First-principles data

InGa4AlN6 (P3) by r2SCAN -> lattice parameter along the a axis 5.601 angstrom, c 5.235 angstrom, crystallographic density Dx 5.893 g/cm^3, average nearest-neighbor distance 1.938 angstrom, shortest In–X distance (X in the first shell) 2.141 angstrom, maximum first-shell In–neighbour separation r_max 2.174 angstrom
Ba2LaIrO6 (C2/m, #12), +0.5% isotropic strain within the (001) plane by r2SCAN -> lattice parameter along the a axis 10.53 angstrom, b lattice parameter 6.067 angstrom, c 6.098 angstrom, crystallographic density Dx 7.355 g/cm^3, average nearest-neighbor distance 2.173 angstrom, shortest O–X distance (X in the first shell) 1.974 angstrom
Na4TeO5 (I4) by HSE06 -> lattice parameter along the a axis 7.302 angstrom, c 4.854 angstrom, crystallographic density Dx 3.843 g/cm^3, average nearest-neighbor distance 2.054 angstrom, shortest Na–X distance (X in the first shell) 2.307 angstrom, maximum first-shell Na–neighbour separation r_max 2.753 angstrom
Rh3Pt5 (I-4m2, #119) by r2SCAN -> lattice parameter along the a axis 3.889 angstrom, c 15.60 angstrom, crystallographic density Dx 18.07 g/cm^3, average nearest-neighbor distance 2.734 angstrom
CAuClSe (Cmcm, #63), -1.5% isotropic strain within the (010) plane by HSE06+D3 -> lattice parameter along the a axis 4.089 angstrom, b lattice parameter 17.24 angstrom, c 6.532 angstrom, crystallographic density Dx 4.665 g/cm^3, average nearest-neighbor distance 1.856 angstrom, shortest Au–X distance (X in the first shell) 1.884 angstrom
ZrRuSi (Pnma, #62), uniaxially strained by -1.2% along [001] by r2SCAN -> lattice parameter along the a axis 6.538 angstrom, b lattice parameter 4.117 angstrom, c 7.174 angstrom, crystallographic density Dx 7.580 g/cm^3, average nearest-neighbor distance 2.566 angstrom, shortest Ru–X distance (X in the first shell) 2.432 angstrom
Fe (Fm-3m), spins parallel by PBEsol -> lattice parameter along the a axis 3.402 angstrom, crystallographic density Dx 9.417 g/cm^3, average nearest-neighbor distance 2.406 angstrom; vs measured: Fe (Fm-3m): a = 3.577 Å (nanostructure); Fe (cubic): density = 7.86 g/cm³ (293 K)
Mg2Hf2Pt4SbAs3 (C2, #5), -1.6% isotropic strain within the (001) plane by r2SCAN -> lattice parameter along the a axis 8.551 angstrom, b lattice parameter 12.19 angstrom, c 6.128 angstrom, crystallographic density Dx 11.00 g/cm^3, average nearest-neighbor distance 2.632 angstrom, shortest Mg–X distance (X in the first shell) 2.624 angstrom
PbSb2O6 (P-31m), -1.5% biaxial strain in the (0001) plane by r2SCAN -> lattice parameter along the a axis 5.238 angstrom, c 5.501 angstrom, crystallographic density Dx 6.945 g/cm^3, average nearest-neighbor distance 2.051 angstrom, shortest Sb–X distance (X in the first shell) 1.987 angstrom, maximum first-shell Sb–neighbour separation r_max 1.987 angstrom; vs measured: unstrained PbSb2O6 (hexagonal, P-31m): a = 5.298, c = 5.375 Å (X-ray diffraction)
Ti4N5 (I4/m, #87) by r2SCAN -> lattice parameter along the a axis 6.670 angstrom, c 4.134 angstrom, crystallographic density Dx 4.722 g/cm^3, average nearest-neighbor distance 2.042 angstrom, shortest N–X distance (X in the first shell) 2.042 angstrom, maximum first-shell N–neighbour separation r_max 2.204 angstrom
IrCu (Pm-3m, #221) by r2SCAN -> lattice parameter along the a axis 2.953 angstrom, crystallographic density Dx 16.49 g/cm^3, average nearest-neighbor distance 2.558 angstrom
WMoC (Pca21, #29), uniaxially strained by +0.8% along [001] by r2SCAN -> lattice parameter along the a axis 6.065 angstrom, b lattice parameter 4.710 angstrom, c 5.256 angstrom, crystallographic density Dx 12.91 g/cm^3, average nearest-neighbor distance 2.106 angstrom, shortest C–X distance (X in the first shell) 2.104 angstrom